First-principles data

HSE12s run on rhombohedral Au2SnSb [R-3m, no. 166], biaxial ε∥ = -1.5%, (11-20) plane finished: calculated VBM–CBM gap = 0.00 eV
LAK run on tetragonal AgCuZnTiSe4 [I-4, no. 82] (remark: doubtful: it includes the strain energy of another functional's geometry) finished: ΔHf = -0.72 eV/atom
r2SCAN run on TiTaGe2 [Pmmm] finished: volume per atom = 16.3 Å^3/atom
PBEsol run on rhombohedral SrAg4Sb2 [R-3m, no. 166], +3% [11-20] uniaxial strain finished: lowest optical phonon frequency at Γ (imaginary shown as negative) = 42.08 cm-1
r2SCAN run on monoclinic RbK2TlBr4 [P2/m, no. 10] (remark: without LO-TO splitting) finished: ω_max(Γ) = 130 cm-1
evGW@r2SCAN run on monoclinic In3GaP2Sb2 [C2, no. 5], biaxial ε∥ = +1%, (100) plane finished: calculated VBM–CBM gap = 0.83 eV
PBEsol run on tetragonal lanthanum vanadate [I41/amd, no. 141] finished: volume per atom = 14.9 Å^3/atom [observed: LaVO4 (P21/c): volume 13.90 Å³/atom (293 K, diffraction)]
rVV10 run on trigonal SnTe2 (tin ditelluride) [P-3m1, no. 164] finished: a = 4.448 Å, c = 5.756 Å, density = 6.297 g/cc, nearest-neighbor distance averaged over all atoms = 3.118 Å
GLLB-SC run on monoclinic Cd6TeS5 [Cm, no. 8] finished: effective mass of electrons = 0.17 m₀
PBEsol run on La2Ag2SiZn [P3m1] finished: DOS near EF (about ±0.2 eV) = 0.890 states/eV per atom, GH = 11.64 GPa, Hill-averaged Young's modulus = 33.12 GPa, elastic constant C11 = 131.6 GPa, elastic constant C12 = 63.57 GPa, elastic constant C13 = 56.53 GPa
r2SCAN run on CaMg3H4N4 [P2] finished: lowest optical phonon frequency at Γ (imaginary shown as negative) = 176.7 cm-1
PET-OMat-S (machine-learned potential) run on cubic VFeSb [F-43m, no. 216] finished: ΔHf = -0.20 eV/atom
vdW-DF3-opt2 run on PtSnO [P3m1] finished: volume per atom = 16.2 Å^3/atom
r2SCAN+rVV10 run on tetragonal Ag4Sn [I4/m, no. 87] (remark: doubtful: it includes the strain energy of another functional's geometry) finished: ΔHf = 0.01 eV/atom
HSE06 run on rhombohedral Sn4GeSi3 [R3m, no. 160], shear strain of +2.25% between the [1-100] and [0001] directions (remark: doubtful) finished: calculated VBM–CBM gap = 0.24 eV
SevenNet-0 (machine-learned potential) run on orthorhombic VWPt2 [Cmmm, no. 65] finished: lowest optical phonon frequency at Γ (imaginary shown as negative) = -88.87 cm-1
HSE06 run on cubic ScIr2Ga [Fm-3m, no. 225], biaxial ε∥ = +1%, (110) plane finished: lowest optical phonon frequency at Γ (imaginary shown as negative) = 156.2 cm-1
PBEsol run on monoclinic Al2SSeTe [Cm, no. 8] finished: ΔHf = -0.70 eV/atom
PBEsol run on La3ZnIn2 [P4/mmm] finished: elastic constant C33 = 66.24 GPa, elastic constant C44 = 39.64 GPa, ħω_p (directional average) = 3.329 eV, bare in-plane plasma frequency ωp,ab = 3.144 eV, bare c-axis plasma frequency ωp,c = 3.669 eV, directionally averaged resistivity–mean free path product = 20.99 10⁻¹⁶ Ω m²
HSE06 run on Na2SCl4IBr [I4] finished: calculated minimum vertical band gap = 2.781 eV
HSE06 run on Au2GeS3 [Cc] finished: ΔHf = -0.12 eV/atom
PET-OMAD-S (machine-learned potential) run on tetragonal La2Zn2PSbO2 [P4mm, no. 99] finished: lowest optical phonon frequency at Γ (imaginary shown as negative) = 51.23 cm-1
PBEsol run on triclinic RbPCl3F [P1, no. 1] finished: density = 2.256 g/cc, nearest-neighbor distance averaged over all atoms = 2.223 Å, a = 5.222 Å, unit cell dimension b = 5.262 Å, c = 7.665 Å, mean radius of the first coordination shell around the phosphorus site = 1.599 Å
HSE06 run on tetragonal Al3NP2 [P-4m2, no. 115] finished: calculated minimum vertical band gap = 1.179 eV